Simulation summary

rev-vdW-DF2 predicts that ZrOS (P6_3mc, no. 186) has a cell volume per atom of 16 Å3/atom. In experiments on ZrOS (P213), the volume is 15.40 Å³/atom (diffraction).

r²SCAN+SOC predicts that v_Sn⁰ (site 1 of 3) in Sn5TeSe5 (P-1, no. 2) (supercell size: 33 atoms, reference: pure elements) (remark: doubtful: it includes the strain energy of another functional's geometry) has a formation energy of 0.3 eV.

DFT-PBEsol predicts that the (10-10) face of Hf-Ni-Ga compound HfNiGa (P-62m, no. 189) (11.8 Å slab) has a vacuum work function of 4.1 eV.

PET-OMat-S (machine-learned potential) gives CrIrCo2 (Cmcm) a Voigt–Reuss–Hill shear modulus of 120.4 GPa, a VRH-averaged elastic modulus E of 306.4 GPa, a ν_VRH of 0.273, a longitudinal acoustic velocity (polycrystalline average) of 5.463 km/s, a transverse sound velocity v_t of the polycrystalline aggregate of 3.053 km/s and a θ_D from the mean sound velocity of 446.5 K.